We ran DFT (PBEsol) on chalcopyrite CuInTe2 and found that its lattice constant a is 6.171 Å, its lattice constant c is 12.37 Å, its density is 6.114 g/cm³, its mean distance to the nearest neighbour is 2.616 Å and its shortest distance between two atoms is 2.552 Å. As measured, it has a = 6.179, c = 12.365 Å (chalcopyrite, 298 K) and a density of 6.1 g/cm³ (chalcopyrite).
We ran DFT (PBEsol) on Li2AgCl3 [Immm] and found that its lattice constant a is 3.672 Å, its lattice constant b is 5.237 Å and its lattice constant c is 11.19 Å.
We ran rev-vdW-DF2 on alpha-GeSe and found that its lattice constant a is 11.12 Å, its lattice constant b is 3.903 Å, its lattice constant c is 4.356 Å, its density is 5.325 g/cm³, its mean distance to the nearest neighbour is 2.577 Å and its mean spacing of the layers is 5.561 Å. Experimentally, it has a = 10.833, b = 3.836, c = 4.395 Å (orthorhombic alpha-GeSe, single crystal, 250.7 K, Pnma setting, single-crystal XRD, on the paper's own axes) and a density of 5.6 g/cm³ (orthorhombic, 298 K).
We ran DFT (PBEsol) on Mg_{Zn} in defect chalcopyrite ZnIn2Se4 (under +0.75% of biaxial strain in the (001) plane, 1 in 5) and found that its lattice constant a is 5.718 Å, its lattice constant c is 11.48 Å, its mean distance from the doped site to its 4 nearest neighbours is 2.579 Å and its change in volume per atom is 0.617 %.
We ran DFT-LDA on As_{Si} in Ta2Si [I4/mcm] (1 in 8) and found that its lattice constant a is 6.098 Å, its lattice constant c is 5.058 Å, its mean distance from the doped site to its 10 nearest neighbours is 2.622 Å and its change in volume per atom is 0.474 %.
When Mg_{In} in CuAu-type In0.5Ga0.5P (1 in 8) is calculated with DFT (PBE), the lattice constant a is 4.020 Å, the lattice constant c is 5.776 Å, the mean distance from the doped site to its 4 nearest neighbours is 2.509 Å and the change in volume per atom is -0.561 %.
We ran rev-vdW-DF2 on As substituting for Te in B2CTe [R3m] (25% As) and found that its lattice constant a is 3.042 Å, its mean distance from the doped site to its 3 nearest neighbours is 2.030 Å and its change in volume per atom is -3.158 %.
When HfNbC2 [P4/mmm] is calculated with DFT (PBEsol), the lattice constant a is 3.199 Å and the lattice constant c is 4.520 Å.